melilite-type ZnCa₂Ge₂O₇
functional: r2SCAN meta-GGA
mean atomic volume: 13.6 A^3/atom
measured: volume 13.66 Å³/atom (diffraction)

cation-ordered wurtzite WZn₃N₄, manganese-on-zinc substitution, 4b position, fractional coordinates 0.25, 0.33, 0.5
functional: r2SCAN with HSE06 band edges
number of unpaired electrons (q = +3): 2
number of unpaired electrons (q = +2): 3
number of unpaired electrons (q = +1): 4
number of unpaired electrons (q = 0): 5
number of unpaired electrons (q = -1): 4

(100)-oriented AgHfO₅P surface [C2/c], O termination above O and AgHfOP, from the bulk band edges
functional: HSE06 hybrid DFT
valence band maximum below the vacuum level: 7.33 eV

CaCuSF [P4/nmm], Mn on Cu's site
functional: r2SCAN with HSE06 band edges
(+/0) thermodynamic transition level above the valence band edge: 2.29 eV
donor ionization energy (+/0): 0.61 eV
acceptor ionization energy (0/-): 2.73 eV
(0/-) thermodynamic transition level below the conduction band edge: 0.16 eV

(001)-oriented CuBaN surface [C2/c], Ba termination above Ba and N
functional: r2SCAN meta-GGA
work function Φ: 2.50 eV

B27 TiSi, dilute Te dopant
functional: r2SCAN meta-GGA
remark: it replaces Si; with a chemical potential of -0.59 eV for the replaced atom
solution energy relative to the elemental solute: 1.89 eV

(100)-oriented NiZnP₄O₁₂ surface [C2/c], O (out of PO) termination above a half-occupied layer of Ni, O, P (out of PO) and O
functional: r2SCAN+U
occupied surface-state energy referenced to the valence band top: 1.01 eV
onset of empty surface states below the bulk CB edge: 1.24 eV
mean in-plane tensile surface stress: 0.6 N/m

collinsite (Ca₂Mg(PO₄)₂·2H₂O), hydrogen-site vacancy, 2i position, fractional coordinates 0.08, 0.17, 0.68
functional: HSE06 hybrid DFT
(+/0) thermodynamic transition level above the valence band edge: 1.17 eV
donor ionization energy (+/0): 6.30 eV
acceptor ionization energy (0/-): 1.72 eV
(0/-) thermodynamic transition level below the conduction band edge: 5.75 eV

Bi₂DyO₄I [P4/mmm], nitrogen-on-oxygen substitution
functional: HSE06 hybrid DFT
remark: 4f levels left out
(3+/2+) thermodynamic transition level above the valence band edge: 0.35 eV
(3+/2+) thermodynamic transition level below the conduction band edge: 1.82 eV

Co4Pt5 [I4/mmm], dilute Fe solute
functional: r2SCAN meta-GGA
remark: it replaces Co; with a chemical potential of -0.1 eV for the replaced atom
solution energy relative to the elemental solute: -0.64 eV

PbCdEu [P6₃mc], dilute Mn dopant
functional: r2SCAN meta-GGA
remark: it replaces Cd
ΔH_sol at saturation: 0.27 eV
volume change ΔV: -7.0 Å³ per solute atom
magnetic moment of the solute atom: -4.3 Bohr magnetons

(0001)-oriented AlGaPt₄Sc₂ surface [P-3m1], a half-occupied layer of Pt termination above Sc, Pt and Al
functional: r2SCAN meta-GGA
work function Φ: 3.76 eV